According to r²SCAN, K3Sc(O2)3 in P63/m has a formation energy from the elements of -1.58 eV per atom.
At the r²SCAN level, Sc₅NiSn₃ in P6₃/mcm shows a formation energy from the elements of -0.69 eV per atom.
According to GGA-PBE, potassium chromium disulfide in Fd3̄m has a formation energy from the elements of -0.86 eV per atom.
At the r2SCAN+rVV10 level, LuAlSe₃ in Pnma shows a formation energy from the elements of -1.54 eV per atom.
At the r²SCAN level, LaNiBN in P4/nmm shows a formation energy from the elements of -1.04 eV per atom.
According to r²SCAN, ZrV2 in P63/mmc (no spin) has a formation energy from the elements of 0.07 eV per atom.
At the r2SCAN+D4 level, ZnI2 in P63mc shows a formation energy from the elements of -0.54 eV per atom. Experiment gives ZnI2 (I41/acd) a formation enthalpy of -208 kJ/mol, or -0.719 eV/atom (298 K).
According to r2SCAN+rVV10, α-SnSe in Pnma has a formation energy from the elements of -0.47 eV per atom. When SnSe (Pnma) is measured, the formation enthalpy is -21.5 kcal/mol (298 K).
According to GGA-PBEsol, Ca₇Ru₃ in P6₃mc has a formation energy from the elements of 0.28 eV per atom.
According to GGA-PBE, arsenic in I4/mcm has a formation energy from the elements of 0.24 eV per atom. Measurements on As (yellow) find a formation enthalpy of 14.6 kJ/mol (298 K).
According to r²SCAN, Ba₂Hg₂Te₃F₂ in I4̄m2 has a formation energy from the elements of -1.96 eV per atom.
At the r2SCAN+rVV10 level, beta-zirconium nitride iodide shows a formation energy from the elements of -1.65 eV per atom.
According to r2SCAN+rVV10, CsCuThTe₃ in Cmcm has a formation energy from the elements of -1.19 eV per atom.
At the GGA-PBE level, RbTbTe2 in P63/mmc shows a formation energy from the elements of -1.39 eV per atom.
According to r²SCAN, TaCoP in Pnma has a formation energy from the elements of -0.80 eV per atom.
At the r2SCAN+U level, Zn₃FeScO₆ in R3m shows a formation energy from the elements of -2.20 eV per atom.
At the r²SCAN level, Lu₃CuZn₂In₃ in P6̄2m shows a formation energy from the elements of -0.48 eV per atom.
At the GGA-PBE level, TiAl₄C₄ in P3̄m1 shows a formation energy from the elements of -0.19 eV per atom.
At the r2SCAN+rVV10 level, PrThSbS in P6₃mc shows a formation energy from the elements of -1.68 eV per atom.
According to r²SCAN, Na₃GdO₂(O₂) in P6₃/mmc has a formation energy from the elements of -2.04 eV per atom.
At the r2SCAN+rVV10 level, Sr2La2Lu4O11 in P1 shows a formation energy from the elements of -3.60 eV per atom.
At the r2SCAN+rVV10 level, Rb₃CuAu₂Bi₂ in C2/m shows a formation energy from the elements of -0.33 eV per atom.
At the r2SCAN+rVV10 level, ZrOTe in Cmcm shows a formation energy from the elements of -2.39 eV per atom.
At the HSE level, Mn2TlAsTe in I4mm shows a formation energy from the elements of -0.49 eV per atom.
According to r2SCAN+D4, NH₄HPBr₃ in P1̄ has a formation energy from the elements of -0.45 eV per atom.
At the PBE0 level, Co₂O(PO₄) in C2/c shows a formation energy from the elements of -1.87 eV per atom.
At the r2SCAN+U level, Li3Mn4O8 in P2 shows a formation energy from the elements of -2.05 eV per atom.
According to DFT-LDA, LiAgF₆ in R3̄ has a formation energy from the elements of -1.50 eV per atom.
At the r²SCAN level, CuAlSi2N4 in I-4 shows a formation energy from the elements of -1.07 eV per atom.
At the r2SCAN+U level, Li₂Fe₂NbO₆ in P1 shows a formation energy from the elements of -2.23 eV per atom.
According to GGA-PBE, cubic nickel diphosphide in Pa3̄ has a formation energy from the elements of -0.41 eV per atom. In experiments on NiP2 (C2/c), the formation enthalpy is -129 kJ/mol (powder, thermochemical tables).
According to HSE, AgLu₂CuTe₄ in R3m has a formation energy from the elements of -1.05 eV per atom.